{"compound": "TiMo3S4Se4", "space_group": "P3m1", "system": "P substituting for S (site 1 of 4), 1 in 16", "method": "r²SCAN+D3(BJ)", "density of states within about 0.4 eV of the Fermi level [states/eV per atom]": 0.176}
{"compound": "RuRhFe2P4", "space_group": "Pm, no. 6", "method": "PBEsol", "volume [Å³ per atom]": 12.2}
{"compound": "MgCd5Te6", "space_group": "Cm", "system": "(010) surface, 20.6 Å film", "method": "PBEsol", "surface energy [J/m²]": 0.27}
{"compound": "V6FeIr", "space_group": "Pm-3", "system": "neutral N interstitial, 32-atom cell, from the pure elements", "method": "LDA", "remark": "doubtful: it includes the strain energy of another functional's geometry", "formation energy [eV]": -1.54}
{"compound": "HfVF6", "space_group": "Fm-3m, no. 225", "system": "vanadium-site Cr, on 1 of 4 sublattice sites", "method": "DD-PBE0", "calculated gap between filled and empty levels [eV]": 5.819, "net spin moment of the cell [μB]": 13, "largest spin moment on one atom [μB]": 3.736}
{"compound": "ScSbSe (1 1 0) surface", "space_group": "P4/nmm, no. 129", "system": "8.0-Å-thick slab", "method": "HSE06", "remark": "doubtful: it includes the strain energy of another functional's geometry", "surface energy [J/m²]": 0.47}
{"compound": "MnFe2Pt2Ni5", "space_group": "C2/m", "system": "Co substituting for Fe, 1 in 6", "method": "r2SCAN", "density of states within about 0.4 eV of the Fermi level [states/eV per atom]": 0.627, "spin polarisation near the Fermi level [%]": -48.00, "net spin moment of the cell [μB]": 41.36, "largest spin moment on one atom [μB]": 3.632}
{"compound": "Li4SrAs2", "space_group": "R-3m, no. 166", "method": "mBEEF", "calculated smallest direct gap [eV]": 2.246}
{"compound": "La5LuO9", "space_group": "P3m1, no. 156", "system": "neutral O vacancy (site 7 of 9), 45-atom simulation cell, with respect to the elemental phases", "method": "HSE06", "remark": "doubtful: it includes the strain energy of another functional's geometry", "formation energy [eV]": 6.71}
{"compound": "Ti5In2Sb (1 0 0) surface", "space_group": "I4/mmm, no. 139", "system": "4.1-Å-thick slab", "method": "r2SCAN", "work function [eV]": 4.11}
{"compound": "HfTi2CrC4", "space_group": "C2/m, no. 12", "method": "PBEsol", "bulk modulus [GPa]": 253}
{"compound": "Y2Pt3ZnGa4", "space_group": "P-4m2, no. 115", "system": "neutral Zn on the Y site, supercell of 30 atoms", "method": "r²SCAN+SOC", "density of states within about 0.4 eV of the Fermi level [states/eV per atom]": 0.445}
{"compound": "YbNi2Ge2", "space_group": "I4/mmm, no. 139", "system": "neutral interstitial B atom, supercell of 25 atoms", "method": "r2SCAN", "remark": "doubtful: the average over energy may be far from the value at the Fermi level itself, and can even change the other way", "density of states within about 0.4 eV of the Fermi level [states/eV per atom]": 2.321}
{"compound": "LaAgSeTe (11-20) surface", "space_group": "R-3m, no. 166", "system": "11.8-Å-thick slab", "method": "r²SCAN+rVV10", "electron affinity [eV]": 2.88}
{"compound": "Hf4ZrC5 (1 0 0) surface", "space_group": "I4/m, no. 87", "system": "14.6-Å-thick slab", "method": "HISS", "remark": "doubtful: it includes the strain energy of another functional's geometry", "surface energy [J/m²]": 2.65}
{"compound": "Cu5Al4", "space_group": "I4/mmm", "method": "PET-MAD-S 1.6 (machine-learned potential)", "shear modulus (Hill average) [GPa]": 40.95, "Young's modulus (Hill average) [GPa]": 109.4, "elastic constant C11 [GPa]": 153.5, "elastic constant C12 [GPa]": 83.52, "elastic constant C13 [GPa]": 91.48, "elastic constant C33 [GPa]": 159.8}
{"compound": "PdAuSb2 (10-10) surface", "space_group": "P-3m1, no. 164", "system": "3.7-Å-thick slab", "method": "LDA+SOC", "work function [eV]": 5.01}
{"compound": "NiWO4", "space_group": "P21/c", "method": "CHGNet 0.3.0 (machine-learned potential)", "volume [Å³ per atom]": 11.4, "experiment": "NiWO4 (P2/c): volume = 10.65 Å³/atom (diffraction)"}
{"compound": "Na (1 1 1) surface", "space_group": "Im-3m, no. 229", "system": "19.3-Å-thick slab", "method": "PBEsol", "work function [eV]": 2.66, "experiment": "Na (Im-3m): work function = 2.7 eV (polycrystal, preferred literature value)"}
{"compound": "TiZrCN", "space_group": "P4mm, no. 99", "system": "C-site B (next to 5 Ti and 1 Zr), on 1 of 8 sublattice sites", "method": "optPBE-vdW", "substitution energy [eV]": 0.84}
{"compound": "Mn2SbVO6", "space_group": "P21/c", "method": "PBEsol", "remark": "not the ground state", "volume [Å³ per atom]": 10.7}
{"compound": "Ti9Zn3CN2", "space_group": "P-3m1, no. 164", "method": "HSE06", "calculated band gap [eV]": 0.00}
{"compound": "Ca2MnSnSe4", "space_group": "P2/m, no. 10", "system": "neutral Ca vacancy (site 2 of 2), supercell of 32 atoms", "method": "PBEsol", "remark": "doubtful", "net spin moment of the cell [μB]": 18}
{"compound": "AlB2-type MnB2", "space_group": "P6/mmm, no. 191", "system": "Mn-site Al, on 1 of 8 sublattice sites", "method": "PBEsol", "remark": "not the ground state", "density of states within about 0.4 eV of the Fermi level [states/eV per atom]": 0.368, "spin polarisation near the Fermi level [%]": -1.66, "net spin moment of the cell [μB]": 12.44, "largest spin moment on one atom [μB]": 2.326}
{"compound": "Ba2IrO4", "space_group": "I4/mmm, no. 139", "system": "Ba-site Rb, on 1 of 10 sublattice sites", "method": "vdW-DF2", "remark": "doubtful: it includes the strain energy of another functional's geometry", "substitution energy [eV]": 2.93}
{"compound": "Sr2Pd3AgBi4", "space_group": "P-4m2", "system": "neutral Sr vacancy, 30-atom cell", "method": "vdW-DF2", "density of states within about 0.4 eV of the Fermi level [states/eV per atom]": 0.480}
{"compound": "Rh4Sn3As", "space_group": "Pm", "system": "Pt substituting for Rh (next to 1 As, 2 Rh and 5 Sn), 1 in 16", "method": "PET-OMat-S (machine-learned potential)", "substitution energy [eV]": -0.15}
{"compound": "Cd3SSe2 (10-10) surface", "space_group": "P6_3mc, no. 186", "system": "3.7-Å-thick slab", "method": "r2SCAN", "calculated smallest direct gap [eV]": 2.158}
{"compound": "Y8Si3Te3Se", "space_group": "R-3m, no. 166", "system": "neutral Se self-interstitial, 30-atom simulation cell, with respect to the elemental phases", "method": "HSE06", "remark": "doubtful: it includes the strain energy of another functional's geometry", "formation energy [eV]": -4.92}
{"compound": "AgCuZn2", "space_group": "R-3m", "system": "(11-20) surface, 8.2 Å film", "method": "MACE-MPA-0 (machine-learned potential)", "surface energy [J/m²]": 0.88}
{"compound": "Ca2Ti3O8 (1 1 0) surface", "space_group": "C2/m, no. 12", "system": "5.2-Å-thick slab", "method": "r²SCAN+D3(BJ)", "calculated smallest direct gap [eV]": 3.333}
{"compound": "TiVInC", "space_group": "P6_3mc, no. 186", "system": "neutral C vacancy, 32-atom simulation cell, with respect to the elemental phases", "method": "SevenNet-0 (machine-learned potential)", "formation energy [eV]": 2.40}